Task: estimate the HSE06@PBE result for KRb2Au3Sb2 (R-3m).
Answer: calculated maximum gap around the Fermi energy 1.585 eV and calculated occupied-unoccupied gap 1.585 eV

Q: What does BLYP give for HfO6Sr2Ti (P4/mmm, no. 123) (remark: doubtful: it includes the strain energy of another functional's geometry)?
A: The ΔE_f is -3.46 eV atom⁻¹.

Q: What does GGA-PBE give for ordered Ta0.5Nb0.5P (Pmm2, no. 25) (remark: doubtful)?
A: The DOS near E_F (about ±0.2 eV) is 0.107 states/eV per atom.

In the lab, CuScO2 (P63/mmc) shows a volume of 12.79 Å³/atom (300 K, diffraction).
Q: What does SevenNet-l3i5+D3(BJ) (machine-learned potential) give for 2H-copper scandium oxide?
A: The mean atomic volume is 12.7 Å³/atom.

Task: estimate the PET-OMAD-S (machine-learned potential) result for Al3As2Sb (Imm2, no. 44).
Answer: lowest q = 0 optical phonon frequency ν_opt (minus sign if imaginary) 73.89 cm^-1

Task: estimate the GGA-PBE result for the (10-11) surface of NbCo6Ge6 (P6/mmm) (11.2 Å film) (remark: doubtful: it includes the strain energy of another functional's geometry).
Answer: surface energy γ 1.72 J/m²

Task: estimate the r²SCAN result for Mg(Li) in rock-salt lithium chloride (Fm-3m, no. 225) (1 in 16) (remark: doubtful: it includes the strain energy of another functional's geometry).
Answer: ΔE_sub 3.60 eV

Q: What does r²SCAN+D3(BJ) give for N(O) (site 4 of 5) in La2Si2O7 (lanthanum pyrosilicate) (P2_1/m, no. 11) (1 in 28)?
A: The net spin magnetic moment per cell is 1 μ_B and the maximum spin magnetic moment on a single atom is 0.533 μ_B.

Task: estimate the GGA-PBE result for the (010) surface of ZrSiC2 (Pmc21) (12.5 Å film) (remark: doubtful: the average over energy may be far from the value at the Fermi level itself, and can even change the other way).
Answer: DOS near E_F (about ±0.2 eV) 0.044 states/eV per atom

Task: estimate the MACE-MPA-0 (machine-learned potential) result for LuGaAl6O12 (R3).
Answer: ΔE_f -3.05 eV atom⁻¹

Task: estimate the SevenNet-0 (machine-learned potential) result for a hexagonal diamond elemental silicon(0001) slab (19.1 Å film, hydrogen-capped).
Answer: E_surf with the bulk solid and H2 molecules as reference states -0.062 J/m²

Q: What does r²SCAN give for the (11-20) surface of TaSi3C4 (P3m1) (7.8 Å film)?
A: The work function Φ is 4.25 eV.

Q: What does HSE06@PBE give for a two-dimensional structure of GeSe (germanium(II) selenide)?
A: The ionization energy is 4.38 eV.

Task: estimate the HSE06@PBE result for a two-dimensional structure of 3R-tungsten(IV) sulfide (2 layers) (remark: doubtful).
Answer: EA 3.52 eV

Task: estimate the PET-OMat-S (machine-learned potential) result for neutral Se(i) in Ge4SSeTe2 (Pm, no. 6) (under -1.5% of biaxial strain in the (010) plane (on the ordered crystal's own axes), 32-atom cell, from the pure elements).
Answer: defect formation enthalpy ΔH_f 1.21 eV

Task: estimate the GGA-PBE result for a MoW6(11-20) slab (R-3, no. 148) (11.9 Å film).
Answer: surface energy γ 3.55 J/m²

Q: What does PET-OMAD-S+D3(BJ) (machine-learned potential) give for a two-dimensional structure of P2Se3 (diphosphorus triselenide) (P2_1/c, no. 14) (3 layers)?
A: The cleaving energy is 0.63 J/m².

Task: estimate the r²SCAN+D3(BJ) result for a two-dimensional structure of ordered InTe0.5Se0.5 (C2/m, no. 12) (1 layer).
Answer: ionization energy 5.42 eV

Task: estimate the GGA-PBE result for NiPtRu2 (Cm, no. 8).
Answer: DOS near E_F (about ±0.2 eV) 1.139 states/eV per atom and Fermi-surface average of v_F 3.479 10⁵ m/s

When ZrO2 (monoclinic, P21/c) is measured, the mean surface energy is 1.9 J/m² (surface enthalpy, derived from calorimetric data).
Q: What does GGA-PBE give for a polar orthorhombic zirconium(IV) oxide(100) slab (5.3 Å film) (remark: doubtful: it includes the strain energy of another functional's geometry)?
A: The surface energy γ is 1.03 J/m².

When Fe3Si (Fm-3m) is measured, the ordered moment is 2.15 μB (Cu2MnAl type, for Fe, Fe II site).
Task: estimate the WC result for Fe3Si (triiron silicide) (Fm-3m, no. 225).
Answer: DOS near E_F (about ±0.2 eV) 0.722 states/eV per atom, Fermi-surface average of v_F 2.723 10⁵ m/s, spin polarization ratio near the Fermi energy -11.97 % and maximum spin magnetic moment on a single atom 2.460 μ_B

Experimentally, Ga2O3 (C2/m) has a volume of 10.44 Å³/atom (273 K, diffraction).
Task: estimate the GGA-PBEsol result for beta-gallium sesquioxide (C2/m, no. 12).
Answer: mean atomic volume 10.6 Å³/atom

Q: What does GGA-PBE give for As(P) in MoP (molybdenum monophosphide) (P3m1, no. 156) (under -0.8% of biaxial strain in the (0001) plane, 1 in 18)?
A: The lattice constant a is 3.215 Å, the unit cell dimension c is 3.224 Å, the average distance from the impurity site to the 6 nearest atoms is 2.508 Å and the per-atom volume change ΔV/V_0 is 0.401 %.

When SnO2 (P42/mnm) is measured, the shear modulus is 101.8 GPa (single crystal, average of measured elastic constants) and the Young's modulus is 236 GPa (298 K).
Q: What does GGA-PBE give for anatase-type tin(IV) oxide?
A: The G_H is 48.99 GPa, the Hill Young's modulus E_H is 131.6 GPa, the C11 is 263.1 GPa, the C12 is 63.50 GPa, the C13 is 104.2 GPa and the C33 is 188.7 GPa.

Q: What does LDA (VWN) give for a two-dimensional structure of Se4SnZr (P2/m, no. 10) (2 layers)?
A: The DOS near E_F (about ±0.2 eV) is 0.240 states/eV per atom.

Q: What does LDA give for MgPbO2 (P4mm)?
A: The calculated bandgap energy is 1.55 eV.

Q: What does GGA-PBE give for AlCd3GaO8Sn (Cm, no. 8)?
A: The formation energy referenced to the Cm phases of Cd3Ga2SnO8 and Cd3Al2SnO8 is 3.034 meV atom⁻¹.

Q: What does GGA-PBEsol give for ordered In0.6Ga0.4As (Imm2, no. 44)?
A: The ΔE_f is -0.23 eV atom⁻¹.

Q: What does LDA give for the (010) surface plane of lautite (AsCuS) (Pnma, no. 62) (5.7 Å film)?
A: The ionization energy is 5.05 eV.

Task: estimate the LAK result for InTl (R-3m, no. 166) (remark: doubtful).
Answer: DOS near E_F (about ±0.4 eV) 0.669 states/eV per atom

Task: estimate the GGA-PBEsol result for a (110) film of NiAg (about 8 Å thick).
Answer: lattice constant a 2.996 Å, b lattice parameter 4.237 Å, nearest-neighbor distance averaged over all atoms 2.562 Å and thickness d from the bottommost to the topmost atom 6.972 Å

Task: estimate the GGA-PBEsol result for N(O) in NaNbO3 (sodium metaniobate) (R3c, no. 161) (16.7% N).
Answer: lattice constant a 5.543 Å, unit cell dimension c 13.68 Å, average distance from the impurity site to the 2 nearest atoms 2.021 Å and per-atom volume change ΔV/V_0 1.958 %